## CdZn3S4 [Amm2]
PBEsol results
lowest q = 0 optical phonon frequency ν_opt (minus sign if imaginary): 49.47 cm^-1
average electronic part of the relative permittivity: 6.199
static refractive index n(0) averaged over directions: 2.490

## Al₂Ga₂N₃As [Cmm2]
HSE06 results
calculated smallest valence-to-conduction band gap at the same k-point: 0.376 eV

## AlZn₃ [I4/mmm]
HSEsol results
bulk modulus B: 83 GPa

## CdHg2Se2Te [Cmc21]
PBEsol results
atomic volume: 30.5 Å^3/atom

## WMo2S2Se4 [Cm]
optB88-vdW results
remark: doubtful
electron effective mass: 0.72 m0

## Li₂NaS₉ [Imm2]
r2SCAN results
remark: without LO-TO splitting
highest-frequency Γ mode without LO–TO splitting: 567 cm^-1

## In4Al3Sb3As4 [R3m]
vdW-DF-C09 results
remark: doubtful: it includes the strain energy of another functional's geometry
ΔHf: -0.17 eV/atom

## WZ indium(III) phosphide, -3% biaxial strain in the (10-10) plane
optB88-vdW results
atomic volume: 25.9 Å^3/atom
expt.: unstrained InP (F-43m): volume 25.41 Å³/atom (diffraction)

## AgKF₂ [P6₃/mmc]
vdW-DF-cx results
calculated Eg: 1.69 eV

## W₅Ta₃ [Im3̄m]
PBEsol results
bulk modulus B: 281 GPa

## Y₂CN₂O₂ [P3̄m1], -1.5% biaxial strain in the (0001) plane
HSE06 results
calculated Eg: 5.25 eV

## Cd₃ZnTe₄ [Amm2]
r2SCAN results
ρ: 5.656 g/cm^3
mean nearest-neighbour distance: 2.747 Å
cell length a: 4.550 Å
cell length b: 9.121 Å
c: 12.92 Å
average nearest-neighbor distance at the 4-coordinate Zn site: 2.696 Å